Calculated properties

When Zn₃MgSeTe₃ [Pmm2, #25] is calculated with r²SCAN, the E_form is -0.8 eV/atom. We ran LAK on CuAu [Pm3̄m, #221] and found that its E_form is 0.0 eV/atom. Measurements on CuAu (phase not stated) find a formation enthalpy of -4.46 kcal/mol (298.15 K). We ran HSE on Sr₃GeO [Imma, #74] and found that its E_form is -1.5 eV/atom. When InRuZr₂ [P4/mmm, #123] is calculated with mBEEF, the E_form is -0.5 eV/atom. We ran DFT-LDA on Al₄NP₂Bi [P4̄m2, #115] (remark: doubtful: it includes the strain energy of another functional's geometry) and found that its E_form is -0.4 eV/atom. When AlNiPdHf [F4̄3m, #216] is calculated with GGA-PBEsol, the E_form is -0.7 eV/atom. We ran r²SCAN+D3(BJ) on CsPS₃ [Immm, #71] (remark: doubtful: it includes the strain energy of another functional's geometry) and found that its E_form is -0.9 eV/atom. When Tl2Se5 [I4/m] is calculated with r²SCAN, the E_form is -0.1 eV/atom. We ran r²SCAN on NiCuYB₂C [I4̄m2, #119] and found that its E_form is -0.5 eV/atom. When AlCuNi₂ [P4/mmm, #123] is calculated with HSE (remark: doubtful: it includes the strain energy of another functional's geometry), the E_form is -0.4 eV/atom. In the lab, AlCuNi2 (alloy, Pm-3m) shows a formation enthalpy of -155.6 kJ/mol (high-temperature direct reaction calorimetry). We ran r²SCAN on CoIrW₂ [I4/mmm, #139] and found that its E_form is 0.0 eV/atom. When ZnNa₂GeSeS₃ [Cm, #8] is calculated with PET-OMAD-S (machine-learned potential), the E_form is -0.8 eV/atom. We ran rev-vdW-DF2 on NiHf₃ [P4/mmm, #123] and found that its E_form is -0.2 eV/atom. When Cd5Se2Te3 [I-4m2] is calculated with GGA-PBEsol, the E_form is -0.4 eV/atom. When Pd₂Si [Fm3̄m, #225] is calculated with HSE (remark: doubtful: it includes the strain energy of another functional's geometry), the E_form is -0.7 eV/atom. Measurements on Pd2Si (P-62m) find a formation enthalpy of -240 kJ/mol (298 K). When Ba2Ag [I4/mmm] is calculated with r²SCAN, the E_form is -0.2 eV/atom.